First-principles data

monoclinic SnGeO4 [P2_1/c, No. 14], biaxial ε_∥ = +1%, (001) plane / PBE / calculated smallest direct gap 0.656 eV
hexagonal CaPt2Al9 [P6/mmm, No. 191], ε_biax = +2% in the (0001) plane, all other strains zero / MACE-MPA-0 (machine-learned potential) / energy relative to the unstrained cell 10.52 meV/atom / mean in-plane stress, positive in tension 4.228 GPa
VAu4 [I4/m], +1.2% biaxial strain in the (110) plane / LDA / density of states within about 0.2 eV of the Fermi level 0.954 states/eV per atom / spin polarisation near the Fermi level 74.12 % / largest spin moment on one atom 1.768 μB / energy relative to the unstrained cell 2.765 meV/atom / mean in-plane stress, positive in tension 2.199 GPa [experimental value: unstrained VAu4 (I4/m): ordered moment = 1 μB (for V, pulsed-field magnetization)]
rhombohedral LiGaSn2O6 [R3, No. 146] / PBE / volume 11 Å³ per atom
MgMn6Sn6 [P6/mmm], spins alternating (0001) planes / PBE (remark: doubtful: it includes the strain energy of another functional's geometry) / energy relative to the ferromagnetic start 28.97 meV per Mn atom
orthorhombic CaCoHg [Pmc2_1, No. 26] / PBE / volume 24 Å³ per atom
monoclinic In2GaAlO6 [Cm, No. 8] / vdW-DF-cx / mean electron mass 0.22 electron masses
rhombohedral SnPbGe2 [R3m, No. 160] / revPBE / density of states within about 0.2 eV of the Fermi level 0.109 states/eV per atom
tetragonal CuTaCo2 [P4/mmm, No. 123] / PBE (remark: doubtful) / Drude plasma energy (along c) 2.462 eV
monoclinic CoNi3GeSi3 [Pm, No. 6], shear strain of +4.5% between the [100] and [010] directions / GFN1-xTB (tight binding) (remark: doubtful: it relaxed to a cell whose proportions differ from the given one's by over 8%) / energy relative to the unstrained cell 4.770 meV/atom / shear stress 2.551 GPa
InS [C2/m] / PET-MAD-S 1.6+D3(BJ) (machine-learned potential) / lowest optical phonon at the zone centre (negative if imaginary) 56.02 cm⁻¹
Sr2HfTiO6 [Pmm2], +2.25% uniaxial strain along [100] / PBEsol / energy relative to the unstrained cell 5.426 meV/atom / uniaxial stress, positive in tension 6.111 GPa
Ni [Fm-3m], spins alternating (111) planes / PBEsol (remark: doubtful: the average over energy may be far from the value at the Fermi level itself, and can even change the other way) / density of states within about 0.4 eV of the Fermi level 2.066 states/eV per atom
monoclinic Li6S2HI [C2, No. 5] / r²SCAN+D4 / calculated band gap 3.6 eV
rhombohedral AlInGa2O6 [R3, No. 146], same cell size and shape as ScInGa2O6 / PBEsol / mean electron mass 0.21 electron masses
Ti2Nb4C3 [P-3m1] / PET-OMat-S (machine-learned potential) (remark: without LO-TO splitting) / top optical phonon 614 cm⁻¹
RuCo3Ni [R3m] / PET-OMat-S (machine-learned potential) (remark: without LO-TO splitting) / top optical phonon 264 cm⁻¹
rhombohedral silver aluminate [R-3m, No. 166] / PBEsol / lattice constant a 2.859 Å / lattice constant c 17.59 Å / density 6.676 g/cm³ / mean distance to the nearest neighbour 2.079 Å [experimental value: a = 2.887, c = 18.316 Å (3-layer polytype, powder XRD)]
orthorhombic GeZrTi2O8 [Imm2, No. 44] / PBE / volume 11 Å³ per atom
tetragonal TiNbRu2 [P4/mmm, No. 123] / PBE / energy of formation -0.5 eV per atom
monoclinic Pb3Ti2SnO9 [Cm, No. 8], -3% uniaxial deformation along [001] / HSEsol / calculated smallest direct gap 3.389 eV
Li2CO3 [C2/m] / PBE / volume 9 Å³ per atom [experimental value: Li2CO3 (C2/c): volume = 9.73 Å³/atom (diffraction)]
Sn15C [Amm2] / PBEsol / density of states within about 0.4 eV of the Fermi level 0.197 states/eV per atom
BiSbSeTe2, ultrathin sheet / PBE+D3(BJ) (remark: doubtful) / electron affinity 4.5 eV
HfTiRuN3 [P3m1] / PET-OMAD-S (machine-learned potential) (remark: without LO-TO splitting) / top optical phonon 567 cm⁻¹
rhombohedral GaBNAs [R3m, No. 160] / PBEsol / calculated band gap 0.0 eV
trigonal MgCd2ZnS4 [P3m1, No. 156] / PBEsol / volume 23 Å³ per atom
tetragonal Li4WO4 [I4/m, No. 87] / BLYP (remark: doubtful: it includes the strain energy of another functional's geometry) / energy of formation -2.1 eV per atom
orthorhombic In4PSb3 [Pmm2, No. 25] / PBEsol / energy of formation -0.1 eV per atom
trigonal Ni2AgSn2 [P3m1, No. 156] / PBEsol / calculated band gap 0.0 eV
cubic Ta6Fe8Ni8Ge7 [Fm-3m, No. 225] / PBE / energy of formation -0.3 eV per atom
orthorhombic MnNi2Ge2 [Cmcm, No. 63], biaxial ε_∥ = -3%, (100) plane / PBE (remark: doubtful) / density of states within about 0.2 eV of the Fermi level 1.434 states/eV per atom / energy relative to the unstrained cell 13.81 meV/atom / mean in-plane stress, positive in tension -5.602 GPa